Calculated properties

When Na1 S1 Se1 Y1 (R3m) is calculated with GGA-PBEsol, the Debye temperature (elastic) is 312.0 K. When a substitutional Ge impurity at the As site (Ge$_\text{As}$) (site 4 of 4) in Al7 As4 P3 (P1) (1-in-8 replacement) is calculated with PET-MAD-S 1.6 (machine-learned potential), the energy of substitution is 2.15 eV. We ran BLYP on Mo substituting for Al in chalcopyrite AgAlS2 (I-42d) (1 in 10) (remark: doubtful) and found that its computed widest band gap in the vicinity of the Fermi level is 1.177 eV. Measurements on undoped AgAlS2 (I-42d) find a band gap of 3.13 eV (single crystal, room-temperature gap). We ran r²SCAN on V2Ru (P-3m1) and found that its DOS near E$_{F}$ (about ±0.2 eV) is 0.715 states/eV per atom and its Fermi-surface average of v$_{F}$ is 4.342 10⁵ m/s. We ran HSE on the (0 1 0) face of Cu5 Mg1 Sc6 (Cmmm) (20.8-Å-thick slab) (remark: doubtful: it includes the strain energy of another functional's geometry) and found that its γ$_{surf}$ is 1.30 J/m^2. We ran r²SCAN on Ag substituting for Cu in Ca4Cu (P-1) (1 in 6) and found that its DOS near E$_{F}$ (about ±0.4 eV) is 0.899 states/eV per atom. When K2NaTiOF5 (I4mm) is calculated with HSE12s, the computed E$_{gap}$ is 6.67 eV. When Cs2 Ge1 I4 (I4/mmm) is calculated with PET-OMat-S+D3(BJ) (machine-learned potential), the formation energy per atom is -1.32 eV atom⁻¹. We ran r2SCAN+rVV10 on BeTlBr3 (C2/m) and found that its reciprocal of the direction-averaged inverse hole effective mass is 1.399 m_e. When a neutral W vacancy in MnWO4 (P-1) (36-atom cell, from the pure elements) is calculated with HSE (remark: doubtful: it includes the strain energy of another functional's geometry), the energy of formation is 8.60 eV. When ordered Cd$_{0.2}$Hg$_{0.8}$Se$_{0.4}$S$_{0.6}$ (C2) is calculated with BEEF-vdW, the atomic volume is 29.2 Å³/atom. When a substitutional Au impurity at the Co site (Au$_\text{Co}$) in L21 MnCo$_{2}$Al (1-in-16 replacement) is calculated with r²SCAN, the DOS near E$_{F}$ (about ±0.4 eV) is 0.620 states/eV per atom, the spin polarisation near the Fermi level is 21.54 %, the net spin magnetization integrated over the cell is 34.77 μ_B and the maximum local spin moment is 3.054 μ_B. We ran r²SCAN on the (0 1 0) face of O4 Sc1 W1 (Cmmm) (3.5-Å-thick slab) and found that its γ$_{surf}$ is 1.03 J/m^2. We ran GGA-PBEsol on a substitutional Sn impurity at the As site (Sn$_\text{As}$) in γ-SrRh$_{2}$As$_{2}$ (1-in-10 replacement) and found that its DOS near E$_{F}$ (about ±0.4 eV) is 0.645 states/eV per atom. When the (0 0 1) face of As1 Bi1 S3 (Pnma) (13.0-Å-thick slab) is calculated with HISS, the ionization potential is 6.17 eV. We ran PET-OMat-S (machine-learned potential) on a substitutional Zn impurity at the Mn site (Zn$_\text{Mn}$) in Cr1 Mn1 V2 (P4/mmm) (1-in-8 replacement) and found that its energy of substitution is 1.13 eV.